## B19 MoRh [Pmma], +3% shear strain between [100] and [001]
HSE06 results
lowest optical phonon at the zone centre (negative if imaginary): 130.2 cm⁻¹

## AlN₃Sc₂ [No. 139], at 1.5 gigapascals
PET-MAD-S 1.6+D3(BJ) (machine-learned potential) results
remark: without LO-TO splitting
highest zone-center phonon frequency: 747 cm⁻¹

## SSeZr [No. 166], with the lattice vectors of PtSSe
HSE06+D3(BJ) results
density of states within about 0.2 eV of the Fermi level: 0.091 states/eV per atom

## Al₄As₃Sb [No. 25]
rSCAN results
remark: doubtful: it includes the strain energy of another functional's geometry
formation energy: -0.54 eV per atom

## AuLaSe₂ [No. 12], biaxially strained by -3% in the (001) plane
r2SCAN+D3(BJ) results
remark: doubtful
mean electronic relative permittivity: 7.687
long-wavelength refractive index (mean over directions): 2.773

## Zr3PbO8 [P-43m]
PBEsol results
remark: doubtful: the cell is unstable against strain in DFT
elastic constant C11: 188.3 GPa
elastic constant C12: 232.2 GPa
elastic constant C44: 48.87 GPa
shear modulus (Hill average): 62.15 GPa
Young's modulus (Hill average): 170.1 GPa
Poisson's ratio (Hill average): 0.368

## AgAu₃Zn₄ [No. 166], at 20 gigapascals
HSE06 results
volume: 14.0 Å³ per atom

## LaAg5 [P6/mmm]
HSE06 results
remark: without LO-TO splitting
highest zone-center phonon frequency: 192 cm⁻¹

## O₃SnSr [No. 63], -1.6% strain applied along the [100] axis
PBEsol results
static dielectric constant: 12.6
measured: unstrained O3SnSr (perovskite, Pnma): static permittivity = 18 (ceramic, 293 K, at 1 MHz)

## CoRhTa [No. 12], biaxially strained by -1% in the (001) plane
PBEsol results
lowest optical phonon at the zone centre (negative if imaginary): 109.9 cm⁻¹

## Au₂K₃P₂Rb [No. 6]
PBEsol results
shear modulus (Hill average): 10.50 GPa
Young's modulus (Hill average): 27.50 GPa
highest zone-centre vibration of the computed cell: 318.2 cm⁻¹
Poisson's ratio (Hill average): 0.309
longitudinal speed of sound in a polycrystal: 2.792 km/s
transverse speed of sound in a polycrystal: 1.468 km/s

## orthorhombic tridymite (O₂Si) [No. 20], biaxially strained by -1% in the (001) plane
r²SCAN results
lowest optical phonon at the zone centre (negative if imaginary): 53.83 cm⁻¹

## AlN [No. 216], -1.5% strain applied along the [111] axis
PBEsol results
volume: 10.4 Å³ per atom
measured: unstrained AlN (P63mc): volume = 10.43 Å³/atom (diffraction)

## alpha-cristobalite GeO₂ [No. 92], biaxially strained by +3% in the (110) plane
r²SCAN results
lattice constant a: 5.020 Å
lattice constant c: 7.327 Å
density: 3.768 g/cm³
mean distance to the nearest neighbour: 1.745 Å
shortest distance from Ge to its first shell of neighbours: 1.745 Å
longest distance from Ge to its first shell of neighbours: 1.747 Å
measured: unstrained GeO2 (amorphous, vitreous): density = 3.637 g/cm³ (298 K); unstrained GeO2 (α-cristobalite type, P41212): a = 4.99, c = 7.06 Å

## NbPt₃Ru₆Ta₂ [No. 12]
r²SCAN results
volume: 14.8 Å³ per atom

## CoCrF₆ [No. 148], with the lattice vectors of CoWF₆
PBEsol results
mean distance to the nearest neighbour: 1.883 Å
mean distance from the Cr site to its 6 nearest neighbours: 1.871 Å